First-principles data

tetragonal RuO$_2$ (ruthenium dioxide) [P4$_2$/mnm] by PBE+D3 => cell parameter a 4.497 Å, cell parameter along the c axis 3.113 Å; vs observed: a = 4.497, c = 3.105 Å (rutile)
rhombohedral CuCrO$_2$ (cuprous chromite) [R-3m] by optB88-vdW => cell parameter a 2.956 Å, cell parameter along the c axis 17.349 Å; vs observed: a = 2.948, c = 17.033 Å (mcconnellite)
tetragonal AgAlTe$_2$ (silver aluminum telluride) [I-42d] by HSEsol => cell parameter a 6.305 Å, cell parameter along the c axis 11.998 Å; vs observed: a = 6.309, c = 11.85 Å (chalcopyrite, 298 K)
Heusler Ni$_2$VGa by PBE0 => cell parameter a 5.743 Å; vs observed: a = 5.806 Å (diffraction)
NaAl11O17 [P63/mmc] by PBE => cell parameter a 5.652 Å, cell parameter along the c axis 22.790 Å; vs observed: a = 5.59, c = 22.53 Å (beta alumina, nominal formula, Na-rich in practice)
Ba5Nb4O15 [P-3m1] by r2SCANh => cell parameter a 5.797 Å, cell parameter along the c axis 11.797 Å; vs observed: a = 5.79, c = 11.794 Å (powder XRD)
Gd2CuO4 [I4/mmm] by r2SCAN => cell parameter a 3.880 Å, cell parameter along the c axis 11.863 Å; vs observed: a = 3.892, c = 11.878 Å (295 K, X-ray diffraction)
cubic Laves phase LaAl2 [Fd-3m] by r2SCAN+rVV10 => cell parameter a 8.111 Å; vs observed: a = 8.14 Å (C15)
scheelite-type calcium molybdate [I4$_1$/a] by vdW-DF3-opt2 => cell parameter a 5.219 Å, cell parameter along the c axis 11.352 Å; vs observed: a = 5.224, c = 11.427 Å (tetragonal scheelite, synchrotron powder XRD)
CsCl-type ErAu by revPBE+D3 => cell parameter a 3.510 Å; vs observed: a = 3.535 Å (CsCl type, 298 K)
orthorhombic Sr$_2$Bi$_2$O$_5$ [Pnma] by optB88-vdW => cell parameter a 14.395 Å, unit-cell parameter b 6.216 Å, cell parameter along the c axis 7.668 Å; vs observed: a = 14.293, b = 6.172, c = 7.651 Å (XRD, on the paper's own axes)
monoclinic Cs$_2$ZnGe$_3$S$_8$ [P2$_1$/c] by revTPSS => cell parameter a 7.329 Å, unit-cell parameter b 17.004 Å, cell parameter along the c axis 15.598 Å, angle β between lattice vectors a and c 120.19 °
zinc-blende InAs [F-43m] by AM05 => cell parameter a 6.100 Å; vs observed: a = 6.04 Å (cubic)
orthorhombic Cs$_2$CrO$_4$ (cesium chromate) [Pnma] by PBE => cell parameter a 8.591 Å, unit-cell parameter b 6.417 Å, cell parameter along the c axis 11.456 Å; vs observed: a = 8.363, b = 6.226, c = 11.135 Å (diffraction, on the paper's own axes)
monoclinic CsBa$_2$SnS$_4$Cl [P2$_1$/c] by r2SCAN+rVV10 => cell parameter a 9.986 Å, unit-cell parameter b 8.824 Å, cell parameter along the c axis 12.534 Å, angle β between lattice vectors a and c 90.74 °
tetragonal ScAg$_2$ [I4/mmm] by PBE => cell parameter a 3.569 Å, cell parameter along the c axis 8.965 Å; vs observed: a = 3.519, c = 8.992 Å (MoSi2 type)